r2SCAN+D3(BJ) gives the Ge_{V} defect in zircon-type LuO4V [I4_1/amd, tetragonal] (1 of 6 replaced) a calculated max. energy gap near EF of 3.271 eV and a calculated energy separation between the highest filled and lowest empty states of 0.084 eV. Measurements on undoped LuO4V (I41/amd) find a band gap of 3.87 eV (luminescence excitation spectra).
mBEEF gives the neutral V_{In} defect (site 3 of 8) in In8SSe4Te3 [P3m1, trigonal] (cell size N_atoms = 48) (remark: doubtful: the moment doesn't fit the electron count, so bands are partly filled on this k-mesh) a calculated max. energy gap near EF of 0.618 eV and a calculated energy separation between the highest filled and lowest empty states of 0.000 eV.
DFT-HSE06 predicts that Cd2MgTe6Zn3 [Pm, monoclinic] has a calculated max. energy gap near EF of 1.859 eV and a calculated energy separation between the highest filled and lowest empty states of 1.859 eV.
DFT-HSE06 predicts that S substituting for O (6-fold site) in BaSr2MgSi2O8 [P-3m1] (1 in 24) has a calculated max. energy gap near EF of 6.148 eV and a calculated energy separation between the highest filled and lowest empty states of 6.148 eV.
DD-r2SCANH gives BeTe8Zn7 [Amm2, orthorhombic] a calculated max. energy gap near EF of 2.717 eV and a calculated energy separation between the highest filled and lowest empty states of 2.717 eV.
TM gives monoclinic AlNbO4 [C2/m] a calculated max. energy gap near EF of 3.794 eV and a calculated energy separation between the highest filled and lowest empty states of 3.794 eV.
DFT-HSE06 predicts that the neutral Si_{Ge} defect in C5GeSi6 [C222, orthorhombic] (cell size N_atoms = 48) (remark: doubtful: the cell isn't fully relaxed) has a calculated max. energy gap near EF of 0.906 eV and a calculated energy separation between the highest filled and lowest empty states of 0.906 eV.
HISS+SOC gives the neutral As_{Sb} defect (site 5 of 6) in Al2AsGa2Sb3 [Cm, monoclinic] (cell size N_atoms = 48) a calculated max. energy gap near EF of 0.207 eV and a calculated energy separation between the highest filled and lowest empty states of 0.207 eV.
DFT-HSE06 predicts that Gd2O5Si [P2_1/c, monoclinic] has a calculated max. energy gap near EF of 6.372 eV, a calculated energy separation between the highest filled and lowest empty states of 6.372 eV and a largest on-site spin moment of 6.936 Bohr magnetons. In experiments on it, the band gap is 5.95 eV.
HISS predicts that P substituting for N (site 2 of 2) in CdSiN2 [Pna21] (1 in 16) has a calculated max. energy gap near EF of 2.746 eV and a calculated energy separation between the highest filled and lowest empty states of 2.746 eV.
rev-vdW-DF2 gives As substituting for Sb in SrCdSbBr [R-3m] (1 in 8) (remark: doubtful) a calculated max. energy gap near EF of 0.267 eV.
mBEEF predicts that the neutral V_{K} defect in Cl2KTl [R-3m, rhombohedral] (cell size N_atoms = 28) has a calculated max. energy gap near EF of 4.223 eV and a calculated energy separation between the highest filled and lowest empty states of 0.000 eV.
HSEsol predicts that LaO2TeY [I4mm, tetragonal] has a calculated max. energy gap near EF of 2.243 eV and a calculated energy separation between the highest filled and lowest empty states of 2.243 eV.
DFT-HSE06 predicts that HfK2PbSe4 [P2/m, monoclinic] has a calculated max. energy gap near EF of 1.172 eV and a calculated energy separation between the highest filled and lowest empty states of 1.172 eV.
DFT-HSE06 predicts that CdHg3STe3 [Amm2, orthorhombic] has a calculated max. energy gap near EF of 0.233 eV and a calculated energy separation between the highest filled and lowest empty states of 0.233 eV.
r2SCANh predicts that S2Sb2Se [R3m, rhombohedral] has a calculated max. energy gap near EF of 0.779 eV and a calculated energy separation between the highest filled and lowest empty states of 0.779 eV. Experiment gives S2Sb2Se (alloy, Pnma) a band gap of 1.42 eV (film, optical transmission).